DFT results

Formula	Space group	Case	experimental value	Theory	Result
AuBa2O3Sb	I4mm	-	-	r2SCAN+rVV10	net spin moment 0.00 μB/atom
NaPdPtZn3	P6/mmm	-	-	r2SCAN meta-GGA	bulk modulus B 90 GPa
lithium iron silicate (Li2FeSiO4)	P-42m	-	Li2FeSiO4 (Pmn21): volume 10.44 Å³/atom (diffraction)	r2SCAN+U	average volume per atom 10.4 A^3/atom
AlBaO6Re	P312	NSP calculation	-	r2SCAN meta-GGA	bulk modulus B 100 GPa
CoIr6Ta	Fm-3m	-	-	r2SCAN meta-GGA	site magnetic moment (max.) 2.30 μ_B; saturation magnetic polarisation J_s 0.00 T; magnitude of the spin polarization at the Fermi level 0.0 %; min(E_non-FM) − E_FM -119 meV per magnetic atom
AuBa2Bi	Fm-3m	-	-	r2SCAN meta-GGA	calculated band-gap energy 0.74 eV
Pa2Sc2ZrPt5	Cmcm	-	-	r2SCAN meta-GGA	net spin moment 0.00 μB/atom
Cs2NaSbBr6	Fm-3m	-	-	r2SCAN+rVV10	density 4.16 g/cm3; energy above the convex hull of competing phases 14 meV atom⁻¹; E_coh 2.93 eV/atom
BaLa4N4O	Imm2	-	-	r2SCAN meta-GGA	average volume per atom 19.3 A^3/atom
C6Gd	P6/mmm	-	-	r2SCAN meta-GGA	average volume per atom 10.6 A^3/atom
CdMg2P2	P-4m2	-	-	BEEF-vdW	calculated band-gap energy 1.23 eV
Cd2GeSiAs4	I-4	-	-	r2SCAN+rVV10	average volume per atom 24.3 A^3/atom